Simulation summary

TiZrHf6As2 (P4/mmm) by AM05 -> DOS near EF (about ±0.2 eV) 1.017 states/eV per atom
Al5NiTaTi (P2) by DFT-PBEsol -> DOS near EF (about ±0.2 eV) 0.666 states/eV per atom
BiAgSr2 (P4/mmm), P4/mmm starting geometry (form 2) by AM05 -> DOS near EF (about ±0.2 eV) 0.342 states/eV per atom, Fermi-surface average of vF 5.213 10⁵ m/s
BaRhIrSn2 (P4/nmm) by DFT-HSE06 (remark: doubtful: the k-mesh, or the interpolation on it, may be too coarse) -> DOS near EF (about ±0.2 eV) 0.490 states/eV per atom
Al3Np (Pm-3m), uniaxial [110] strain of +1.5% by DFT-HSE06 (remark: not the ground state) -> DOS near EF (about ±0.2 eV) 0.353 states/eV per atom, spin polarization ratio near the Fermi energy -13.32 %, maximum local spin moment 3.624 μB, elastic strain energy -113.5 meV atom⁻¹, uniaxial stress (tension positive) 0.166 GPa [experimental value: unstrained Al3Np (Pm-3m): ordered moment 1.3 μB (polycrystal, for Np, neutron diffraction and 237Np Mössbauer spectroscopy)]
IrCr5 (P4/mmm), at the lattice parameters of Co5Ir by DFT-PBEsol -> DOS near EF (about ±0.2 eV) 1.208 states/eV per atom
AgAu4 (I4/m) by DFT-r2SCAN -> DOS near EF (about ±0.2 eV) 0.258 states/eV per atom
CuPt (C2), -1.2% isotropic strain within the (100) plane by DFT-r2SCAN (remark: doubtful: the k-mesh, or the interpolation on it, may be too coarse) -> DOS near EF (about ±0.2 eV) 0.606 states/eV per atom
NbO2 (I41/amd), +1.5% isotropic strain within the (001) plane by AM05 -> DOS near EF (about ±0.2 eV) 0.286 states/eV per atom
CuAg (P4/mmm) by BEEF-vdW -> DOS near EF (about ±0.2 eV) 0.295 states/eV per atom
ordered Al0.5Ga0.5 (R-3m), -1% isotropic strain within the (0001) plane by DFT (LDA) -> DOS near EF (about ±0.2 eV) 0.396 states/eV per atom, Fermi-surface average of vF 14.02 10⁵ m/s
Sn6NO (R-3) by r2SCAN+rVV10 -> DOS near EF (about ±0.2 eV) 0.517 states/eV per atom
Pd6MnTi (P4/mmm) by DFT-r2SCAN -> DOS near EF (about ±0.2 eV) 0.713 states/eV per atom, spin polarization ratio near the Fermi energy -3.26 %, maximum local spin moment 4.300 μB, orbital magnetic moment μL of the most magnetic species 0.005 μB
Ru3WAl2Ti2 (P4mm) by DFT-HSE06 -> DOS near EF (about ±0.2 eV) 0.338 states/eV per atom, modulus of rigidity (Hill average) 112.4 GPa, Young's modulus (Voigt–Reuss–Hill average) 288.9 GPa, stiffness matrix element C11 414.0 GPa, stiffness matrix element C12 128.7 GPa, stiffness matrix element C13 146.9 GPa
Ag3Ta5 (C2/m), -0.8% isotropic strain within the (010) plane by DFT-r2SCAN -> DOS near EF (about ±0.2 eV) 0.802 states/eV per atom, elastic strain energy 2.102 meV atom⁻¹, half-trace of the in-plane stress tensor (compression negative) -2.428 GPa
Zr3SnN (Cmcm) by N12 -> DOS near EF (about ±0.2 eV) 0.464 states/eV per atom
PtPdRb2O4 (Amm2), -2.4% isotropic strain within the (100) plane by DFT-r2SCAN -> DOS near EF (about ±0.2 eV) 0.699 states/eV per atom, elastic strain energy 5.892 meV atom⁻¹, half-trace of the in-plane stress tensor (compression negative) -1.657 GPa
LiCaSb2 (I4/mmm) by DFT-PBEsol -> DOS near EF (about ±0.2 eV) 0.514 states/eV per atom
Sn8CoNi (C222) by DFT-r2SCAN -> DOS near EF (about ±0.2 eV) 0.397 states/eV per atom
MnPtRh2 (P4/mmm), at 2.5 GPa by BEEF-vdW -> DOS near EF (about ±0.2 eV) 1.363 states/eV per atom, Fermi-surface average of vF 3.018 10⁵ m/s, spin polarization ratio near the Fermi energy 41.83 %, maximum local spin moment 3.458 μB
In3Ru2Mn (P4/mmm) by DFT-HSE06 -> DOS near EF (about ±0.2 eV) 0.333 states/eV per atom, spin polarization ratio near the Fermi energy -25.89 %, maximum local spin moment 4.007 μB
Al3CuPtCo (Pmm2) by DFT-r2SCAN -> DOS near EF (about ±0.2 eV) 0.516 states/eV per atom, spin polarization ratio near the Fermi energy -39.71 %, maximum local spin moment 1.946 μB
Nb2TaC3 (Immm), at p = 3 GPa by SCAN -> DOS near EF (about ±0.2 eV) 0.317 states/eV per atom
Nb6WSi (Pm-3) by r2SCAN+rVV10 -> DOS near EF (about ±0.2 eV) 0.661 states/eV per atom
Co2ZrEr (Fm-3m), -3% isotropic strain within the (110) plane by PBEsol+SOC -> DOS near EF (about ±0.2 eV) 1.912 states/eV per atom, maximum local spin moment 2.439 μB, maximum on-site orbital magnetic moment (absolute value) 3.077 μB
InAg7 (Fm-3m) by optB88-vdW -> DOS near EF (about ±0.2 eV) 0.200 states/eV per atom
CoFeV2 (P4/mmm), at the lattice parameters of Ti2FeCo by SCAN -> DOS near EF (about ±0.2 eV) 1.060 states/eV per atom, Fermi-surface average of vF 2.301 10⁵ m/s, spin polarization ratio near the Fermi energy 50.51 %, maximum local spin moment 1.829 μB
Ir8Nb (I4/mmm) by WC -> DOS near EF (about ±0.2 eV) 0.875 states/eV per atom
NbMoRuCo (F-43m), +1.2% uniaxial strain along [111] by MN15-L -> DOS near EF (about ±0.2 eV) 0.968 states/eV per atom, Fermi-surface average of vF 3.000 10⁵ m/s, spin polarization ratio near the Fermi energy -1.47 %, maximum local spin moment 2.229 μB
Ti4MnAg3 (P4/mmm) by DFT-PBEsol -> DOS near EF (about ±0.2 eV) 0.950 states/eV per atom, spin polarization ratio near the Fermi energy -1.86 %, maximum local spin moment 0.492 μB
KRb2As (P63/mmc), biaxially strained by +1% in the (0001) plane, cell otherwise fixed by DFT-PBEsol -> DOS near EF (about ±0.2 eV) 0.669 states/eV per atom, elastic strain energy 0.749 meV atom⁻¹, half-trace of the in-plane stress tensor (compression negative) 0.320 GPa
Mo2La2C3 (C2/m) by DFT-PBEsol (remark: doubtful: the average over energy may be far from the value at the Fermi level itself, and can even change the other way) -> DOS near EF (about ±0.2 eV) 0.414 states/eV per atom